Crystal & Space group & System & Theory & Remark & Result & experiment \\
\hline
CaBi$_2$SnO$_6$ (calcium bismuth tin oxide) & R$\bar{3}$, No. 148 & biaxially strained by +1.5% in the (0001) plane & WC & - & calculated smallest direct gap 2.901 eV & - \\
AlB4N3Sb2 & Cm & - & r2SCAN+D3(BJ) & - & density 3.948 g/cm³; mean distance to the nearest neighbour 1.643 Å; lattice constant a 8.361 Å; lattice constant b 7.193 Å; lattice constant c 5.234 Å; β of the conventional cell 108.1 ° & - \\
ZrVC$_2$ (zirconium vanadium carbide) & R$\bar{3}$m, No. 166 & - & PBE & - & density of states within about 0.2 eV of the Fermi level 0.458 states/eV per atom; mean Fermi velocity 3.918 10⁵ m/s & - \\
defect chalcopyrite CdIn$_2$Te$_4$ & - & - & LDA & - & density 6.155 g/cm³; mean distance to the nearest neighbour 2.772 Å; lattice constant a 6.130 Å; lattice constant c 12.24 Å; mean distance from the Cd site to its 4 nearest neighbours 2.777 Å & density = 5.9 g/cm³ (defect chalcopyrite), a = 6.2 Å \\
HfV$_2$GeO$_8$ & P$\bar{4}$m2, No. 115 & using the HfZr$_2$GeO$_8$ cell parameters & PBEsol & - & density of states within about 0.4 eV of the Fermi level 0.364 states/eV per atom; spin polarisation near the Fermi level 88.23 %; largest spin moment on one atom 0.973 μB & - \\
rock-salt ScN & Fm$\bar{3}$m, No. 225 & - & LDA & - & volume 10.8 Å³/atom & volume = 11.46 Å³/atom (diffraction) \\
Sn$_4$S$_2$TeSe & Pm, No. 6 & biaxially strained by +1.2% in the (001) plane & LDA & doubtful: the k-points may have missed a band edge, or a crossing of bands & mean electron mass 0.37 m_e & - \\
Al-Co compound AlCo & R$\bar{3}$m, No. 166 & - & PBEsol & - & net moment 0.30 μB/atom & - \\
TiGeSi & F222 & - & PBE & - & longest distance from Ti to its first shell of neighbours 2.841 Å & - \\
TiFe$_6$Ge$_6$ (titanium iron germanide) & P6/mmm, No. 191 & - & PBE & - & net moment 0.00 μB/atom & - \\
BaCdAsF & P4/nmm & +1% uniaxial strain along [001] & PBE0@PBE & - & calculated smallest direct gap 2.405 eV & - \\
GaAlB2N4 & P3m1 & - & r2SCAN & - & mean electron mass 0.47 m_e & - \\